At the HSE06 level, orthorhombic BeHg3S2Se2 in #42 shows a calculated band gap of 1.04 eV.
According to PBEsol, orthorhombic Ba2IrO3 in #71 has a bulk modulus of 112 GPa.
At the PBEsol level, orthorhombic LaNi3Ag2 in #65 shows a volume of 16.3 Å³/atom.
At the PET-OMAD-S (machine-learned potential) level, Rb2Li2SeTe in P4mm (remark: without LO-TO splitting) shows a top optical phonon of 330 cm-1.
According to PBEsol, cubic ordered Mg0.5Zn0.5InF3 in #225 has a volume of 13.6 Å³/atom.
At the HSE06 level, ZrWN2 in P-6 (remark: doubtful: it includes the strain energy of another functional's geometry) shows an energy of formation of -1.04 eV/atom.
According to r²SCAN, rhombohedral LiIrBi2O6 in #146 has a lowest optical phonon at the zone centre (negative if imaginary) of 91.75 cm⁻¹.
At the rev-vdW-DF2 level, rhombohedral Pb7S2SeTe4 in #160 (remark: doubtful: it includes the strain energy of another functional's geometry) shows an energy of formation of -0.49 eV/atom.
At the PET-OMAD-S (machine-learned potential) level, orthorhombic TaMo5 in #65 (+1% (001) biaxial strain) shows a lowest optical phonon at the zone centre (negative if imaginary) of 152.7 cm⁻¹.
According to HSE06, cubic PtMn in #221 (remark: not the ground state) has a density of states within about 0.2 eV of the Fermi level of 0.443 states/eV per atom, a spin polarisation near the Fermi level of -40.48 % and a largest spin moment on one atom of 4.396 μB. Measurements on PtMn (P4/mmm) find an ordered moment of 4.3 μB (for Mn, atomically ordered).
At the DD-RSH-CAM level, trigonal LiSnGaF6 in #149 shows a calculated smallest direct gap of 7.561 eV.
According to PBEsol, tetragonal GaAl2P2Sb in #119 (+2% (001) biaxial strain) has a lowest optical phonon at the zone centre (negative if imaginary) of 72.79 cm⁻¹, a mean lattice thermal conductivity at 300 K of 23.01 W/(m K), a lattice thermal conductivity across the c axis at 300 K of 27.22 W/(m K) and a mean lattice thermal conductivity at 300 K with a single isotope of each element of 23.60 W/(m K).
At the PET-MAD-S 1.6 (machine-learned potential) level, orthorhombic HfNbTa2Ge2 in #63 (remark: without LO-TO splitting) shows a top optical phonon of 263 cm-1.
At the MACE-MPA-0 (machine-learned potential) level, tetragonal ZrGeO4 in #141 shows a bulk modulus of 188 GPa. As measured, ZrGeO4 (I41/a) has a bulk modulus of 238 GPa (high-pressure angle-dispersive powder X-ray diffraction).
At the rVV10 level, MgZnPb2Br8 in C2/m (-4.5% uniaxial strain along [010], other dimensions held) shows a lowest optical phonon at the zone centre (negative if imaginary) of 22.89 cm⁻¹.
At the LAK level, tetragonal AuNi2Zn in #119 shows a volume of 13.5 Å³/atom.
According to PBEsol+SOC, tetragonal CoRh2Pt in #119 has a density of states within about 0.2 eV of the Fermi level of 1.438 states/eV per atom, a largest spin moment on one atom of 1.811 μB and a largest orbital moment on one atom, in size of 0.100 μB.
According to PET-OMAD-S (machine-learned potential), anticotunnite Li2O (+1.6% uniaxial strain parallel to [100]) has an energy relative to the unstrained cell of 1.014 meV/atom and a uniaxial stress, positive in tension of 2.661 GPa.
According to LDA, Al4Se3S in Cm has an energy of formation of -0.75 eV/atom.
At the PBEsol level, tetragonal ordered Sr0.8Ca0.2O in #87 shows a bulk modulus of 97 GPa.
At the HSE06 level, tetragonal Be2CdZn2Te5 in #119 shows a lowest optical phonon at the zone centre (negative if imaginary) of 35.92 cm⁻¹.
At the r²SCAN level, orthorhombic CoPt2 in #71 (in the RhPt2 lattice) shows a net moment of 0.93 μB/atom.
At the LDA level, monoclinic Cs2Na3LiF6 in #5 (remark: doubtful) shows a hole mass (harmonic mean over directions) of 2.104 m_e.
At the r²SCAN level, cubic ZrTaRu2 in #225 (remark: doubtful: two programs disagree under PBEsol) shows a phonon-limited resistivity at 300 K of 31.9 μΩ cm.
According to HSE06, Sr2RuAgN in P4/mmm has an elastic constant C33 of 338.8 GPa, an elastic constant C44 of 22.84 GPa, a Poisson's ratio (Hill average) of 0.267, a longitudinal speed of sound in a polycrystal of 4.473 km/s, a transverse speed of sound in a polycrystal of 2.524 km/s and an elastic Debye temperature of 296.0 K.
According to PBEsol, tetragonal Li2BaAsP in #107 (remark: doubtful: the gap is so narrow that the bands may be crossed or inverted) has a calculated smallest direct gap of 0.294 eV.
According to r²SCAN, trigonal Cu2ZrP2 in #164 has a density of 6.042 g/cm³, a mean distance to the nearest neighbour of 2.374 Å, a lattice constant a of 3.800 Å, a lattice constant c of 6.158 Å and a mean distance from the Zr site to its 6 nearest neighbours of 2.686 Å.
According to r²SCAN, Rb4AgH5 in R-3m has a mean electron mass of 0.52 m_e.
According to PBEsol, tetragonal CaMo2O4 in #141 has a net moment of 0.00 μB/atom.
At the HSE06 level, orthorhombic CdInAlO4 in #74 shows a calculated band gap of 3.06 eV.
At the HSEsol level, trigonal NiRu2 in #164 (in the NiCu2 lattice) shows a density of states within about 0.2 eV of the Fermi level of 0.931 states/eV per atom and a mean Fermi velocity of 5.340 10⁵ m/s.
At the HSE06 level, orthorhombic CaLaIrCu in #38 shows a bulk modulus of 62 GPa.